Calculated properties

Task: estimate the r2SCAN meta-GGA result for tetragonal strontium titanate [I4/mcm, no. 140].
Answer: average ε_∞ 5.644 and directionally averaged long-wavelength refractive index 2.376
Experiment gives SrTiO3 (Pm-3m) a refractive index of 2.41 (visible light). Experiment gives SrTiO3 (cubic perovskite, Pm-3m) an electronic permittivity of 5.1 (single crystal, ellipsometry).

Q: What does DFT-LDA give for LiIrIn2 [Fm-3m, no. 225]?
A: The K_0 is 128 GPa.

Q: What does PBE+D3(BJ) give for TiF2Br2 [Cmmm, no. 65]?
A: The cell volume per atom is 24.5 Å³ per atom.

Task: estimate the DFT (PBE) result for ReAl [P4/mmm] (on the lattice of MnAl) (remark: doubtful).
Answer: elastic stiffness coefficient c33 126.5 GPa

Q: What does DFT (PBE) give for Li3PS2Se2 [Fmm2]?
A: The K_0 is 18 GPa.

Q: What does MACE-MPA-0 (machine-learned potential) give for In2Ga3AlN6 [Cm, no. 8] (remark: without LO-TO splitting)?
A: The highest phonon wavenumber at q = 0 (without LO–TO splitting) is 704 1/cm.

Q: What does DFT (PBE) give for paraelectric lithium tantalate?
A: The frequency of the lowest Γ-point optical mode (negative values denote imaginary frequencies) is -159.4 1/cm.

Task: estimate the DFT (PBE) result for a sheet of HfSnSe2S2 (+1.6% uniaxial strain in its plane, at right angles to a shortest lattice vector).
Answer: in-plane strain perpendicular to the loading direction -0.344 %